crystal; symmetry; system; experiment; method; volume [Å³/atom]
SnSiO4; Cmmm; -1.5% (001) biaxial strain; -; SevenNet-0+D3(BJ) (machine-learned potential); 9.9
Au2In3Sb; R3m; -0.75% (0001) biaxial strain; -; PBE; 25.8
CoPt; Pm-3m; -; CoPt (P4/mmm): volume = 13.34 Å³/atom (diffraction); PET-OMat-S (machine-learned potential); 13.6
FeCrSiGe; P21; +0.5% biaxial strain in the (100) plane; -; PBEsol; 12.0
Zn2GeP2I2; C2; -; -; PBE; 28.4
niobium-three-tin; Pm-3m; -; Nb3Sn (Pm-3n): volume = 18.49 Å³/atom (diffraction); PBE; 18.8
MnRhPdSn; F-43m; at 15 GPa; -; PBE; 14.8
stannic iodide; P2/c; -; SnI4 (Pa-3): volume = 46.07 Å³/atom (diffraction); PBEsol+D3(BJ); 36.0